Simulation summary

formula, space group, theory, incompressibility [GPa], measured
Sc3MgIn4, I4/mmm, r²SCAN, 67, -
O₅Y₂Zr, P2₁/c, r²SCAN, 162, -
AgCo₄InSe₈, F-43m, r²SCAN, 89, -
LiTiPd6, P4/mmm, r²SCAN, 154, -
Cu3Au-type Ir₃V, -, r²SCAN, 349, -
TlSe-type In₀.₅Ga₀.₅Te, -, r2SCAN+rVV10, 25, -
Mn2CrI4Br2, C2/m, r²SCAN, 12, -
Cu₂Rh₃Sb, P-62m, r²SCAN, 202, -
BaCa₄Sr₈, I4/m, r²SCAN, 13, -
BiLa₃O₇, Cmcm, r2SCAN+rVV10, 139, -
Ba2CrO4, P21/c, r2SCAN+U, 66, -
KLaNbO₆Ti, F-43m, r²SCAN, 191, -
CHf₂Zn, Cmcm, r²SCAN, 146, -
HgO₄W, P2/c, r²SCAN, 111, "HgO4W (C2/c): bulk modulus = 72.7 GPa (powder, high-pressure X-ray diffraction to 16 GPa)"
Ga₂Mg₃P₄, C2/c, r2SCAN+rVV10, 53, -
Mg3Pd4Bi, R-3m, PBEsol, 107, -
NbAu, Cmme, r²SCAN, 166, -
freieslebenite (AgPbS₃Sb), -, r²SCAN, 32, -
SrTi(BO3)2, R-3, r²SCAN, 120, -
Hg₂Tb, P6/mmm, r2SCAN+D4, 77, -
BaF₆Mg₂, Pnma, r²SCAN, 67, -
SmMn6Sn6, P6/mmm, r²SCAN, 62, -
Bi₂₄O₄₁V₂, P222, r²SCAN, 56, -
CeHf₃O₈, P1, r²SCAN, 211, -
CoMnV4O12, C2/m, r2SCAN+U, 67, -
Y4CoGa3, Pmm2, r²SCAN, 68, -
MnSi₂Y₂, C2/m, r²SCAN, 88, -
Cu₃O₁₄P₄Zn, P1, r2SCAN+U, 89, -
NaPdPS4, I4/mcm, r2SCAN+rVV10, 27, -
Ag₂GeS₂Te, Cc, r2SCAN+rVV10, 51, -
AuInTe₂, Ibam, r2SCAN+rVV10, 23, -
Ca₃O₆V, Cmc2₁, r²SCAN, 76, -